Simulation summary

PBEsol gives B2 ScCd (space group Pm3̄m, #221) a V/N of 21 Å^3/atom.

PET-OMAD-S (machine-learned potential) gives intermetallic Li₃Cu (space group Pm3̄m, #221) a V/N of 15 Å^3/atom.

As measured, ZrC (Fm-3m) has a volume of 12.98 Å³/atom (298 K, diffraction). PBEsol predicts that rock salt ZrC has a V/N of 13 Å^3/atom.

PBEsol gives GaB3P4 (space group P-43m) a V/N of 13 Å^3/atom.

When AuGa2 (Fm-3m) is measured, the volume is 18.57 Å³/atom (diffraction). PET-MAD-S 1.6 (machine-learned potential) predicts that fluorite-type AuGa₂ has a V/N of 19 Å^3/atom.

Measurements on unstrained InP (F-43m) find a volume of 25.03 Å³/atom (diffraction). TPSS gives indium phosphide (InP) (+2.4% strain applied along the [110] axis) a V/N of 27 Å^3/atom.

PET-OMAD-S (machine-learned potential) predicts that InAlN2 (space group R-3m) has a V/N of 10 Å^3/atom.

SevenNet-l3i5 (machine-learned potential) gives D022 TiAl₃ ((001)-plane biaxial strain: +0.75%) a V/N of 16 Å^3/atom.

In experiments on CdS (P63mc), the volume is 25.12 Å³/atom (diffraction). PBEsol gives hexagonal CdS a V/N of 25 Å^3/atom.

SevenNet-l3i5 (machine-learned potential) gives GeSiC₂ (space group R3m, #160) ((112̄0)-plane biaxial strain: -1.2%) a V/N of 12 Å^3/atom.

Experiment gives GaAs (F-43m) a volume of 22.59 Å³/atom (diffraction). LAK predicts that gallium arsenide (GaAs) has a V/N of 24 Å^3/atom.

In the lab, TiC (Fm-3m) at ambient pressure shows a volume of 10.13 Å³/atom (diffraction). MACE-MPA-0 (machine-learned potential) gives rock salt TiC (space group Fm3̄m, #225) (at 9 gigapascals) a V/N of 10 Å^3/atom.

PBEsol gives intermetallic Hf₂CuAl (space group Fm3̄m, #225) a V/N of 17 Å^3/atom.

PW91 predicts that intermetallic TiAgAl₂ (space group P4/mmm, #123) has a V/N of 16 Å^3/atom.

PBEsol predicts that Zr₂NbCN₂ (space group I4mm, #107) has a V/N of 12 Å^3/atom.

Experiment gives unstrained SiC (F-43m) a volume of 10.35 Å³/atom (diffraction). LDA gives 3C-SiC (space group F-43m) (-1% uniaxial strain along [001]) a V/N of 10 Å^3/atom.